First-principles data

GeSi3O8 (P2/m) by GW (G₀W₀@PBE) => theoretical band gap 6.6 eV
Cd₂SeSO₈ (No. 38) by HSE06 => theoretical band gap 4.2 eV
HfNiO₃ (No. 148) by HSE06 => theoretical band gap 5.0 eV
Be (No. 136) by r²SCAN+D3(BJ) => theoretical band gap 0.0 eV; vs lab value: Be (P63/mmc): band gap = 0 eV (a metal, no gap)
ordered GeS₀.₅Te₀.₅ (No. 8), under biaxial strain of -1.5% in the (100) plane by PBE0@PBE => theoretical band gap 1.1 eV
IF₃ (No. 36), applied [001]–[010] shear of +4.5% by rev-vdW-DF2 => theoretical band gap 1.7 eV
HfSi₂O₆ (No. 21) by PBEsol => theoretical band gap 5.0 eV
ordered PbS₀.₅Se₀.₅ (No. 123), under biaxial strain of -1.2% in the (001) plane by PBEsol => theoretical band gap 0.0 eV; vs lab value: unstrained PbS0.5Se0.5 (alloy, Fm-3m): band gap = 0.33 eV (300 K)